Task: estimate the HSE result for Mn4Fe2Si3Ge3 (Imm2).
Answer: calculated energy band gap 0.00 eV

Q: What does HSE give for SrZrCu2Zn2 (P-3m1) (same cell size and shape as SrZrPt2Zn2)?
A: The calculated energy band gap is 0.00 eV.

Q: What does HSE give for Na3In3SeS5 (P31m)?
A: The calculated energy band gap is 2.74 eV.

Task: estimate the r²SCAN+D3(BJ) result for Ga4TeS3 (P3m1) (-2.25% biaxial strain in the (0001) plane).
Answer: calculated energy band gap 0.32 eV

In experiments on unstrained RuSi (P213), the band gap is 0.26 eV (electrical transport).
Q: What does HSE give for B20 ruthenium monosilicide ((111) plane strained biaxially by -2%) (remark: doubtful)?
A: The calculated energy band gap is 0.59 eV.

Q: What does HSE give for Y6O (P-31m)?
A: The calculated energy band gap is 0.00 eV.

In experiments on SiC (P63mc), the band gap is 2.86 eV (8H, indirect, exciton gap).
Task: estimate the r²SCAN0 result for 8H-silicon carbide.
Answer: calculated energy band gap 3.61 eV

Q: What does revTPSS give for La2AgAu (Amm2)?
A: The calculated energy band gap is 0.00 eV.

Q: What does LAK give for InGa3P3As (R3m)?
A: The calculated energy band gap is 1.13 eV.

Q: What does r²SCANh+SOC give for MgGa2HfO6 (R3) (+2.4% [11-20] uniaxial strain)?
A: The calculated energy band gap is 5.16 eV.

In the lab, unstrained Y2O3 (Ia-3) shows a band gap of 5.6 eV (approximate).
Task: estimate the HSE result for hexagonal yttrium oxide (P-3m1) (+2.4% equibiaxial strain in (0001), other strain components zero).
Answer: calculated energy band gap 5.55 eV

Q: What does HSE give for Ta3InB (Pm-3m)?
A: The calculated energy band gap is 0.00 eV.